Calculated properties

Ca2NiSn2 (space group C2/m), Al substituting for Sn (9-fold site), 1 in 12 by r2SCAN => density of states N(E) averaged over approximately E$_F$ ± 0.4 eV 0.534 states/eV per atom
Pd5Cu5B2 (space group F-43m), C substituting for B, 1 in 4 by HSE06 (remark: doubtful: it includes the strain energy of another functional's geometry) => substitutional energy 2.40 eV
Heusler SnFe$_2$Ti by r2SCAN => volume per atom 13.5 Å^3/atom; vs expt.: volume = 13.96 Å³/atom (diffraction)
tetragonal CoCu$_2$Br$_4$ (space group No. 121), (101) surface, 14.8 Å slab by r2SCAN => net magnetic moment μ 0.43 Bohr magnetons per atom